[DFT-LDA] SrAs4O6Br2 (I4/mmm) (remark: doubtful: it includes the strain energy of another functional's geometry): E_form = -1.40 eV atom⁻¹
[GGA-PBEsol] Cr6TaGe6 (P6/mmm): calculated electronic band gap = 0.00 eV
[LDA (VWN)] L12 GaFe3, +1.5% [111] uniaxial strain: magnetic moment = 1.69 μB per atom
[LAK] chalcopyrite magnesium silicon nitride (I-42d), -1.2% isotropic strain within the (001) plane: V/N = 10.5 Å3/atom
[LAK] Ga2Al4IrCe (P4/mmm): near-Fermi-level density of states (DOS, window half-width ≈ 0.2 eV) = 0.669 states/eV per atom
[DFT-LDA] PtCo2Mo (I4/mmm) (remark: doubtful: it includes the strain energy of another functional's geometry): E_form = -0.01 eV atom⁻¹
[SCAN] Ge7C (P-43m) (remark: doubtful: it includes the strain energy of another functional's geometry): E_form = 0.31 eV atom⁻¹
[r2SCAN meta-GGA] PbAg2SiO4 (P-6m2): calculated smallest direct gap = 1.979 eV
[optB88-vdW] magnesium monoxide (R3m): calculated electronic band gap = 3.76 eV [measured: MgO (Fm-3m): band gap = 7.8 eV]
[r2SCAN meta-GGA] Cu3AgS2 (R-3m), fixed NaCu3S2 cell: mean distance to the closest neighbouring atom = 2.402 Å, average distance from the Ag site to its 8 nearest neighbors = 2.904 Å
[G0W0+BSE] C6H8Al2O4 (P-1), +1% [001] uniaxial strain: lowest direct exciton binding energy = 1.387 eV, energy of the first bright exciton = 4.412 eV, BSE refractive index at 589 nm = 1.775
[GAM] AlTi2O (P63/mmc): E_form = -1.21 eV atom⁻¹
[DFT-LDA] ordered PdGe0.5Si0.5 (Pmma): near-Fermi-level density of states (DOS, window half-width ≈ 0.2 eV) = 0.243 states/eV per atom
[SevenNet-l3i5 (machine-learned potential)] Hg2Pb2S3Te (R3m): E_form = -0.22 eV atom⁻¹
[GGA-PBEsol] Cr2Rh2CoNi (Pm): calculated electronic band gap = 0.00 eV
[DFT-LDA] TaP (I41md), -3% biaxial strain in the (100) plane: E_strain = 30.77 meV atom⁻¹, mean in-plane stress σ∥ (positive = tensile) = -11.11 GPa